Simulation summary

Formula, Space group, experiment, Method, Result
orthorhombic CaPdGa, Pnma, -, "r2SCAN, for the best-conducting or the mean polarisation", ħω_p of the lowest plasmon (most conductive polarisation or polarisation average) 6.45 eV
cubic Ca2OsH6, Fm-3m, -, r²SCAN, calculated density 4.89 g/cm³; formation energy ΔEcp relative to the most competing phases -257 meV atom⁻¹; crystal binding energy relative to isolated atoms 3.63 eV/atom
orthorhombic PtSiS, Pbca, -, Boltzmann equation in r2SCAN, "ratio of coherence conductivity κc to total lattice thermal conductivity κL at 300 K (BTE with the r2SCAN functional) 0.0 %; directionally averaged lattice contribution to the thermal conductivity at 300 K (DFT, r2SCAN) 29.3 W/(m K); κL,max/κL,min at 300 K (r2SCAN, BTE) 2.06; lattice thermal conductivity along the least conductive direction at 300 K (BTE, r2SCAN) 18.13 W/(m K); mean relative spectral width of the phonon modes at 300 K from Boltzmann transport theory at the r²SCAN level 0.3 %"
Sr3BC2H, P4/mmm, -, HSE, E_f 0.0 eV/atom
orthorhombic YPd2Be3, Amm2, -, r²SCAN, atomic volume 14 Å3/atom
HgI4, Cmcm, -, r2SCAN+rVV10, "plasma frequency anisotropy ωp,mid/ωp,max along the principal axes 0.94"
orthorhombic P2O3, Fdd2, "P2O3 (P21/m): density 2.135 g/cm³ (294 K, dilatometry)", HSE, calculated min. direct gap 5.53 eV; calculated density 1.96 g/cm³; formation energy ΔEcp relative to the most competing phases 136 meV atom⁻¹
tetragonal HgCdSiTe4, P-421m, -, r2SCAN+rVV10, atomic volume 34 Å3/atom
monoclinic Y2(CO3)3, Cm, -, HSE, calculated min. direct gap 6.75 eV; calculated density 3.59 g/cm³; formation energy ΔEcp relative to the most competing phases 66 meV atom⁻¹
Na2ZnCl4, I-42m, -, "r2SCAN, of the electrons alone, at long wavelengths", RI 1.584; refractive index anisotropy (Δn) 0.014
rhombohedral Li5As2, R-3m, -, r²SCAN, atomic volume 16 Å3/atom
AgMoO2(AsO4), Pca21, -, r2SCANh, E_f -1.4 eV/atom
Mg2Cd, I41/amd, -, r²SCAN, E_f -0.1 eV/atom
cubic CoSn2, Fm-3m, -, "r2SCAN, from the optical spectrum", Drude plasma frequency 5.32 eV
PbGe2Se2S, Cc, -, r2SCAN+rVV10, atomic volume 25 Å3/atom
monoclinic SnPO3F, P21/c, volume 14.88 Å³/atom (diffraction), r2SCAN+rVV10, atomic volume 14 Å3/atom